compound & symmetry & case & experimental value & theory & remark & result \\
\hline
Ti & P6/mmm & uniaxial strain ∥ [112̄0]: +0.5% & unstrained Ti (P63/mmc): volume = 17.66 Å³/atom (diffraction) & spline MEAM (force field) & - & volume 17.3 Å³ per atom \\
ilmenite-type SnZnO₃ & - & (0001) biaxial strain, ε = +2% & - & rigid-ion Morse (force field) & - & energy relative to the unstrained cell 9.476 meV/atom; mean in-plane stress, positive in tension 6.597 GPa \\
TiSTe & - & sheet, +3% biaxial strain in its plane & - & PBE+SOC & doubtful: the gap is so narrow that the bands may be crossed or inverted & theoretical smallest direct gap 0.341 eV \\
Fe-microcline (FeKSi₃O₈) & - & - & - & DFT-r2SCAN & - & net moment 0.00 μB per atom \\
TmHg intermetallic & Pm3̄m & - & volume = 23.96 Å³/atom (diffraction) & DFT-r2SCAN & - & volume 25.1 Å³ per atom \\
ordered WS₁.₅Se₀.₅ & Cm & external pressure of 3 GPa & - & PBE+D3(BJ) & - & lattice constant a 12.03 Å; lattice constant b 3.165 Å; lattice constant c 5.477 Å; density 8.743 g/cm³; mean distance to the nearest neighbour 2.418 Å; shortest distance from W to its first shell of neighbours 2.395 Å \\
titanium platinum nickel silicide (TiPtNi₂Si₄) & Pm & +1.6% (001) biaxial strain, out-of-plane dimension fixed & - & DFT-PBEsol & - & density of states within about 0.2 eV of the Fermi level 0.363 states/eV per atom \\
Sn₂GeSi₃N₈ & Pm & [001] axis strained by -3.6%, remaining dimensions unchanged & - & DFT-PBE & - & theoretical band gap 2.05 eV \\
WTa₃C₂N₂ & Cm & (100) biaxial strain, ε = +2.4% & - & PET-OMAD-S (machine-learned potential) & - & volume 11.1 Å³ per atom \\
NiCuZn₂ intermetallic & Pmmm & (010) biaxial strain, ε = +2.4% & - & DFT-r2SCAN & without LO-TO splitting & top optical phonon 244 cm⁻¹ \\
strontium bismuth oxide (Sr₄Bi₂O) & I4/mmm & - & - & DFT-PBE & - & theoretical band gap 0.90 eV \\
ordered Zn₀.₅Hg₀.₅S & P4̄m2 & - & - & PET-MAD-S 1.6+D3(BJ) (machine-learned potential) & - & volume 22.3 Å³ per atom \\
Sr2TaSnO6 & P4/mmm & - & - & MACE-MPA-0 (machine-learned potential) & - & lowest optical phonon at the zone centre (negative if imaginary) 11.38 cm⁻¹ \\
hafnium zirconium titanium nitride (Hf₂ZrTiN₄) & P2/m & (001) biaxial strain, ε = +2% & - & DFT-PBE & - & density of states within about 0.2 eV of the Fermi level 0.393 states/eV per atom; energy relative to the unstrained cell 12.74 meV/atom; mean in-plane stress, positive in tension 9.017 GPa \\
cadmium tin oxide (CdSn₃O₄) & P4mm & - & - & DFT (LDA) & - & theoretical band gap 0.43 eV \\
Fe6GaBi & P-6m2 & spins ferromagnetic & - & DFT-PBEsol & - & volume 12.9 Å³ per atom \\
Mg₂LaNi₉ intermetallic & R3̄m & - & - & PW91 & doubtful & net moment 0.00 μB per atom \\
Al2SeS & R3m & +2.4% biaxial strain in the (0001) plane & - & PBE+D3(BJ) & - & theoretical band gap 1.10 eV \\
CoNi₅Cu₂Al₈ intermetallic & Cmmm & - & - & DFT-PBE & - & density of states within about 0.4 eV of the Fermi level 0.403 states/eV per atom \\
wurtzite ZnO & - & +3% (112̄0) biaxial strain, out-of-plane dimension fixed & - & PET-OMAD-S (machine-learned potential) & - & energy relative to the unstrained cell 19.57 meV/atom; mean in-plane stress, positive in tension 8.391 GPa \\
MoTiN2 & P4/mmm & - & - & MACE-MPA-0 (machine-learned potential) & - & lowest optical phonon at the zone centre (negative if imaginary) -162.5 cm⁻¹ \\
CuCl & Fm-3m & - & CuCl (P63mc): volume = 21.25 Å³/atom (diffraction) & PBE+D3(BJ)+U & - & volume 16.0 Å³ per atom \\
BaPt₅ intermetallic & P6/mmm & (0001) biaxial strain, ε = +0.75% & - & DFT-r2SCAN & - & volume 19.6 Å³ per atom \\
sodium lithium copper oxide (NaLiCu₂O₄) & P1̄ & - & - & DFT-PBE & - & lattice constant a 3.441 Å; lattice constant b 5.173 Å; lattice constant c 5.248 Å; density 4.160 g/cm³; mean distance to the nearest neighbour 1.946 Å; shortest distance from Li to its first shell of neighbours 2.138 Å \\